Computed values

At the HSE level, Sr2Si5N8 (space group Pmn21) shows a theoretical least direct gap of 4.50 eV. Measurements on it find an optical gap of 4.68 eV (at an unstated temperature, by diffuse reflection, on a powder). According to HSE, La2Sn2O7 pyrochlore has a lattice thermal conductivity in its best direction at 300 K by the Boltzmann equation in HSE06 of 6.46 W/(m K). According to r²SCAN with independent particles and HSE06's gap, ordered Sb2Te1.5S1.5 (space group Pmc21) has a spread of the onset of absorption between polarisations of 0.11 eV, an electronic permittivity by independent particles of 16.68, a limiting solar efficiency of a film 500 nm thick of 25.7 % and an absorption coefficient at 589 nm of 33.35 per μm. According to Eliashberg theory (on r²SCAN's linear response, with PBEsol's spin-orbit correction), Zr3SnO (space group Cmcm) has a coherence length without defects of 84.1 nm, a product of λ and the phonons' mean square energy in r2SCAN, with any correction for spin-orbit coupling of 334 meV² and a logarithmic mean energy of the phonons that couple in r2SCAN, with any correction for spin-orbit coupling of 17.2 meV. According to AMSET, without screening, in r²SCAN with spin-orbit coupling, ZnAlSbTe (space group R3m) (temperature: 600, carriers: electrons, doping: 19) has a Seebeck coefficient with 10¹⁹ electrons per cm³ at 600 K by AMSET of -380 μV/K. According to r²SCAN, the (131) CaCuCd2 surface (space group Cmcm) has a surface energy of 0.86 J/m2. At the r²SCAN+rVV10 level, AlSiCN (space group P3m1) shows a shear modulus of 157 GPa and a Young's modulus of 380 GPa. According to Boltzmann equation in r²SCAN, Cu2GaAlSe2S2 (space group C2) has a share of the lattice thermal conductivity that is tunnelling between modes at 300 K by the Boltzmann equation in r2SCAN of 1.59 %, a ratio of the best direction's lattice thermal conductivity to the worst's at 300 K by the Boltzmann equation in r2SCAN of 1.17, a lattice thermal conductivity in its worst direction at 300 K by the Boltzmann equation in r2SCAN of 5.94 W/(m K), a mean width of the phonons, as a share of their frequency, at 300 K by the Boltzmann equation in r2SCAN of 2.56 % and a mean lattice thermal conductivity at 300 K by the Boltzmann equation in r2SCAN of 6.37 W/(m K). According to r²SCAN's bands fitted to HSE06's (with spin-orbit coupling), ordered Cs1.5Na0.5S (space group Ibam) has a band gap of the bands used, in HSE06 with spin-orbit coupling of 3.07 eV. At the r²SCAN+rVV10, from the Fermi surface level, MgB (space group R-3m) shows a mean plasma frequency of 5.79 eV. According to r²SCAN+rVV10, La7In3N2 (space group Cmmm) has a volume of 27.2 Å³/atom. According to r²SCAN, gamma-MgH2 (space group Pbcn) has a theoretical least direct gap of 4.43 eV. At the r²SCAN level, the (110) surface of FeNi7 (space group Fm-3m) shows a surface energy of 2.56 J/m2. According to r²SCAN+rVV10, the (101) Cu2SnTe3 surface (space group Imm2) has a surface energy of 0.42 J/m2. At the r²SCAN+rVV10 level, monoclinic TaS3 shows a spin polarisation of the current, negative for the minority spin of 0.00 %, a root-mean-square Fermi velocity of 5.63 10⁵ m/s, a lowest plasma frequency of any direction of 0.23 eV, a resistivity times mean free path of 64.0 10⁻¹⁶ Ω m², a resistivity times mean free path, along the best axis of 22.0 10⁻¹⁶ Ω m² and a plasma frequency along a of 0.58 eV. According to r²SCAN+rVV10, Cu2CdGeTe2S2 (space group C2) has a density of 5.57 g/cm³, an energy above competing phases of 39 meV/atom and a cohesive energy of 3.43 eV/atom. At the ensemble Monte Carlo (on r²SCAN's valleys corrected by HSE06, with an input set by hand) level, CsCuZrS3 (space group Cmcm) (bands: hse06, direction: fastest, kelvin: 300, field: 100, length: 50, screening: 0.08) (remark: with an input chosen by hand, with couplings borrowed from higher states) shows a drift velocity of electrons at 100 kV/cm of 0.57 10⁷ cm/s, a mean energy of electrons at 100 kV/cm of 0.050 eV, a mean velocity of electrons over their first 50 nm at 100 kV/cm of 0.55 10⁷ cm/s and an electron mobility along the field by Monte Carlo of 65 cm²/(V s). At the Boltzmann equation in r²SCAN level, YGa3N4 (space group Cm) shows a share of the lattice thermal conductivity that is tunnelling between modes at 300 K by the Boltzmann equation in r2SCAN of 1.00 %, a ratio of the best direction's lattice thermal conductivity to the worst's at 300 K by the Boltzmann equation in r2SCAN of 2.16, a lattice thermal conductivity in its worst direction at 300 K by the Boltzmann equation in r2SCAN of 16.33 W/(m K), a mean width of the phonons, as a share of their frequency, at 300 K by the Boltzmann equation in r2SCAN of 0.70 % and a mean lattice thermal conductivity in r2SCAN at 300 K of 24.2 W/(m K). According to GGA-PBEsol, Sc10As3Te3 (space group P-62m) has a formation energy of -1.03 eV/atom. At the r²SCAN level, Ta4AlC3 (space group P63/mmc) shows a volume of 12.8 Å³/atom. In experiments on it, the volume is 12.64 Å³/atom (293 K, diffraction). According to derived from AMSET without the carriers' screening of phonons (r²SCAN's bands fitted to HSE06's, with spin-orbit coupling), and from the phonons' Boltzmann equation (r²SCAN+rVV10), AgMg2InSe4 (space group Pmn21) (temperature: 300) has a peak figure of merit with electrons at 600 K for the lattice scaled from 300 K of 0.245. At the DD-r²SCANH with spin-orbit coupling level, ScTe5 (space group P-1) shows an excess of the least direct gap over the band gap by DD-r2SCANH of 0.14 eV. According to r²SCAN+D4, Si2S (space group Cmcm) has a density of 2.29 g/cm³ and an energy above competing phases of 102 meV/atom. According to r²SCAN, SrMgAg2 (space group P63/mmc) has a formation energy of -0.23 eV/atom. According to r²SCAN, the (01-13) surface of Hf4CN (space group P-3m1) has a work function of 3.41 eV. At the HSE level, MgHgCd2Se4 (space group I-42m) shows a theoretical band gap of 1.56 eV. At the HSE level, Bi3In5S12 (space group P-1) (remark: without LO-TO splitting) shows a highest zone-center phonon of 342 cm-1. At the phonons alone in r²SCAN, at 300 K level, VMo2C2 (space group R-3m) shows a mean free path of electrons at 300 K in r2SCAN, with any correction for spin-orbit coupling of 3.4 nm and a phonon-limited resistivity at 300 K of 29.40 μΩ cm. At the r²SCAN level, the (010) surface of Mg2GaSbN4 (space group Pmn21) shows a surface energy of 1.33 J/m2. According to r²SCAN, Pr2O2Se (space group P-3m1) has a bulk modulus of 105 GPa. According to r²SCAN+rVV10, ZnBe2Te3 (space group Imm2) has a bulk modulus of 58 GPa. According to HSE, Sr2Y2O5 (space group Cmce) has a theoretical least direct gap of 5.15 eV, a theoretical band gap with spin-orbit coupling of 5.12 eV, a density of 5.68 g/cm³ and an energy above competing phases of 104 meV/atom.